Calculated properties

Calculations on NpAsTe (P4/nmm) with LDA yield a V/N of 23 A^3/atom. Calculations on ordered Sr0.5Ca0.5Sn2 (#10) with WC yield an E_f of -0.5 eV per atom. Calculations on Cu2ZnSiSSe3 (#8) with PET-OMat-S (machine-learned potential) yield an E_f of -0.4 eV per atom. With MACE-MPA-0 (machine-learned potential), we obtain for Co8InSiAl6 (#69) (remark: without LO-TO splitting) a maximum zone-center phonon frequency (no LO-TO splitting) of 357 cm^-1. Calculations on ditantalum silicide (#140) (+2.4% uniaxial strain along [110]) with HSE06 yield a calculated band gap Eg of 0.0 eV. When unstrained Ta2Si (I4/mcm) is measured, the band gap is 0 eV (metallic, no gap). Calculations on W2Mn4GeSi (#123) with HSE06 (remark: without LO-TO splitting) yield a maximum zone-center phonon frequency (no LO-TO splitting) of 374 cm^-1. Calculations on ordered InAs0.875Sb0.125 (#115) with HSE06 yield a calculated direct band gap of 0.312 eV. Calculations on CsKLaBiTe4 (P2/m) with AM05 yield a reciprocal of the direction-averaged inverse hole effective mass of 0.545 m_e. Calculations on ZrNb3Se8 (#166) with PBEsol+DMFT yield a maximum dynamically screened moment of a d shell in the paramagnetic state of 0.175 μ_B, a largest unscreened (instantaneous) d-shell local moment of 1.706 μ_B and a m*/m_band of 1.116. With PBEsol, we obtain for GeSi5 (#164) (remark: doubtful: the gap is so narrow that the bands may be inverted) an effective mass of electrons of 0.27 m_e. With SCAN, we obtain for MoCr4Al (#216) a mean density of states in a window of roughly ±0.2 eV centred on EF of 0.540 states/eV per atom. Calculations on CoNi2Sn4 (#166) with r2SCAN yield a calculated density of 8.500 g/cc, a mean nearest-neighbour distance of 2.554 Å, an a-axis lattice constant of 4.070 Å, a cell length c of 26.61 Å and a mean first-shell distance at the Sn site of 2.728 Å. With optB86b-vdW, we obtain for Mg4La4BiP3O2 (#38) a mean density of states in a window of roughly ±0.4 eV centred on EF of 0.484 states/eV per atom. With HSE06+D3, we obtain for H6SeSBr2 (#160) (+1% biaxial strain in the (0001) plane) (remark: doubtful) a reciprocal of the direction-averaged inverse hole effective mass of 0.844 m_e. With HSE06, we obtain for strontium titanium oxide (#38) a calculated direct band gap of 3.738 eV. In experiments on SrTiO3 (perovskite, Pm-3m), the smallest direct gap is 3.75 eV (ellipsometry). Calculations on MoMnPt4Al2 (#99) with AM05 yield a mean density of states in a window of roughly ±0.4 eV centred on EF of 0.828 states/eV per atom and a maximum atom-resolved spin moment of 3.544 μ_B. Calculations on NbPd3Au5 (Imm2) with PBEsol yield a V/N of 16 A^3/atom. With r2SCAN, we obtain for Ca2Cu3AlGe4 (#115) an a-axis lattice constant of 4.046 Å, a cell length c of 10.78 Å, a calculated density of 5.537 g/cc and a mean nearest-neighbour distance of 2.585 Å. Calculations on CaMg2P2 (#139) with MACE-MPA-0 (machine-learned potential) yield a V/N of 22 A^3/atom. With r2SCAN, we obtain for ordered Cs0.5K1.5S (#115) (on the lattice of CsRb3S2) a stiffness matrix element C13 of 4.92 GPa, a stiffness matrix element C33 of 25.07 GPa, a stiffness matrix element C44 of 2.70 GPa, a polycrystalline Poisson's ratio ν (Hill average) of 0.305, an aggregate compressional wave velocity VP of 2.959 km/s and a transverse sound velocity vt of the polycrystalline aggregate of 1.567 km/s. Calculations on Ba3SrAu2O (#65) with optB88-vdW (remark: doubtful: it includes the strain energy of another functional's geometry) yield a ΔE relative to the Immm configuration of 71.03 meV atom⁻¹. Calculations on WTa5Ti2 (#115) with r2SCAN yield a bulk modulus B0 of 196 GPa. With PBEsol, we obtain for PuCo3 (R-3m) (+1.5% biaxial strain in the (0001) plane, other dimensions held) (remark: doubtful) a mean nearest-neighbour distance of 2.518 Å, a smallest first-neighbour distance of plutonium of 2.815 Å and a maximum first-shell bond length around plutonium of 3.364 Å. Calculations on WMo3S6Se2 (Imm2) (at 2 GPa) with optB88-vdW yield a reciprocal of the direction-averaged inverse hole effective mass of 0.714 m_e.